Computed values

crystal  symmetry  case  theory  result  experiment
V3S5Se  Cm  -  r²SCAN+rVV10  electronic density of states near the Fermi level (within about 0.2 eV) 0.492 states/eV per atom  -
W4ZnGeC2  #187  -  r2SCAN  electronic density of states near the Fermi level (within about 0.2 eV) 0.405 states/eV per atom  -
ZrTa2C  Cmmm  +2% biaxial strain in the (001) plane  PBEsol  electronic density of states near the Fermi level (within about 0.2 eV) 0.532 states/eV per atom; Fermi velocity averaged over the Fermi surface 3.449 10⁵ m/s; energy relative to the unstrained structure 17.08 meV per atom; average of the two in-plane principal stresses (tension taken as positive) 8.212 GPa  -
Pt3AuInSn  #156  -  N12  electronic density of states near the Fermi level (within about 0.2 eV) 0.415 states/eV per atom  -
BaMgAl3  #119  +2% uniaxial strain along [100], other dimensions held  r2SCAN  electronic density of states near the Fermi level (within about 0.2 eV) 0.355 states/eV per atom; energy relative to the unstrained structure 2.652 meV per atom; uniaxial stress (tension positive) 1.668 GPa  -
CaCu2Zn2B  #123  on the lattice of CaRu2Zn2B  r2SCAN  electronic density of states near the Fermi level (within about 0.2 eV) 0.246 states/eV per atom; directionally averaged bare plasma frequency 4.527 eV; ab-plane unscreened plasma frequency 5.104 eV; unscreened plasma frequency along c 3.062 eV; orientation-averaged ρλ product 19.20 10⁻¹⁶ Ω m²; basal-plane ρλ 15.45 10⁻¹⁶ Ω m²  -
WAs2  #12  +1.2% biaxial strain in the (010) plane  r²SCAN+SOC  electronic density of states near the Fermi level (within about 0.2 eV) 0.350 states/eV per atom  -
ThSi2-type YSi2  #141  -1.5% uniaxial strain along [100]  HSE06  electronic density of states near the Fermi level (within about 0.2 eV) 0.270 states/eV per atom; energy relative to the unstrained structure 1.706 meV per atom; uniaxial stress (tension positive) -1.956 GPa  -
Pt2Ga2Al  #164  -  rSCAN  electronic density of states near the Fermi level (within about 0.2 eV) 0.176 states/eV per atom  -
SnGe3  #160  -  PBEsol  electronic density of states near the Fermi level (within about 0.2 eV) 0.069 states/eV per atom  -
TiWCu  #107  -  optB88-vdW  electronic density of states near the Fermi level (within about 0.2 eV) 1.034 states/eV per atom; Fermi velocity averaged over the Fermi surface 2.784 10⁵ m/s  -
ZnRhCuSi  #216  -  r2SCAN  electronic density of states near the Fermi level (within about 0.2 eV) 0.379 states/eV per atom; Fermi velocity averaged over the Fermi surface 8.009 10⁵ m/s; directionally averaged bare plasma frequency 7.141 eV; orientation-averaged ρλ product 7.832 10⁻¹⁶ Ω m²  -
BaCd4La  #216  -  BEEF-vdW  electronic density of states near the Fermi level (within about 0.2 eV) 0.815 states/eV per atom  -
Sc3N2  #166  -  LDA  electronic density of states near the Fermi level (within about 0.2 eV) 0.619 states/eV per atom  -
RuPd  #129  -  r2SCAN  electronic density of states near the Fermi level (within about 0.2 eV) 0.998 states/eV per atom; Fermi velocity averaged over the Fermi surface 4.762 10⁵ m/s; directionally averaged bare plasma frequency 7.263 eV; ab-plane unscreened plasma frequency 8.087 eV; unscreened plasma frequency along c 5.242 eV; orientation-averaged ρλ product 5.255 10⁻¹⁶ Ω m²  -
In4SbP3  Pm-3m  on the lattice of In4SbAs3  SCAN+rVV10  electronic density of states near the Fermi level (within about 0.2 eV) 0.586 states/eV per atom  -
YRh4P3  #123  -  LDA  electronic density of states near the Fermi level (within about 0.2 eV) 0.426 states/eV per atom  -
Mo6GeSi2  #189  -  WC  electronic density of states near the Fermi level (within about 0.2 eV) 0.586 states/eV per atom  -
CoNiAgAl  #25  -  r²SCAN+rVV10  electronic density of states near the Fermi level (within about 0.2 eV) 0.542 states/eV per atom; Fermi velocity averaged over the Fermi surface 4.243 10⁵ m/s; spin polarization near EF -48.10 %; maximum local spin moment 1.773 μB  -
CaMn2Sb2  #11  -  PBEsol  electronic density of states near the Fermi level (within about 0.2 eV) 0.740 states/eV per atom; spin polarization near EF -10.95 %; G_Hill 31.54 GPa; Young's modulus E in the Hill approximation 79.65 GPa; maximum local spin moment 2.547 μB; Hill-averaged Poisson ratio 0.263  CaMn2Sb2 (trigonal CaAl2Si2-type, P-3m1): ordered moment 2.8 μB (for Mn, neutron diffraction)
ZrMo3CN3  #38  on the lattice of ZrNb3CN3  HSE06  electronic density of states near the Fermi level (within about 0.2 eV) 0.417 states/eV per atom  -
HfNb2Au  #123  -  HISS  electronic density of states near the Fermi level (within about 0.2 eV) 0.665 states/eV per atom  -
L12 Ti3Al  Pm-3m  -  revTPSS  electronic density of states near the Fermi level (within about 0.2 eV) 0.967 states/eV per atom  -
TiVS4  #10  on the lattice of HfVS4  rVV10  electronic density of states near the Fermi level (within about 0.2 eV) 0.581 states/eV per atom; spin polarization near EF 88.13 %; maximum local spin moment 1.047 μB  -